optB88-vdW run on AuGeAs2 (space group C2/m), +0.75% biaxial strain parallel to (010) finished: cell volume per atom = 21.1 Å³ per atom
rVV10 run on PtSn2S3Se3 (space group P3m1) finished: elastic tensor component C44 = 11.69 GPa, VRH Poisson's ratio = 0.283
PBEsol run on tungsten tetraboride (WB4) (space group P6_3/mmc) finished: cell volume per atom = 8.2 Å³ per atom
vdW-DF3-opt1 run on cubic indium mononitride, -4.5% biaxial strain parallel to (110) (remark: without LO-TO splitting) finished: highest phonon wavenumber at q = 0 (without LO–TO splitting) = 490 cm⁻¹; vs observed: InN (F-43m): highest zone-centre phonon 457 cm⁻¹ (film, Raman scattering)
r2SCAN+D3(BJ)-ATM run on CsNbO3 (space group R3m) finished: maximum phonon frequency at Γ (simulation cell) = 845.1 cm⁻¹
r2SCAN run on Tl3RbS2 (space group P-4m2), external pressure of 0.5 GPa (remark: without LO-TO splitting) finished: highest phonon wavenumber at q = 0 (without LO–TO splitting) = 183 cm⁻¹
PBEsol run on TaV2C3 (space group P-6m2) (remark: without LO-TO splitting) finished: highest phonon wavenumber at q = 0 (without LO–TO splitting) = 706 cm⁻¹
PBEsol run on ordered BeSn0.5Ge0.5P2 (space group I-4), (001) in-plane biaxial strain of -1.5%, no out-of-plane cell relaxation finished: lowest zone-centre optic mode frequency (negative when imaginary) = 108.8 cm⁻¹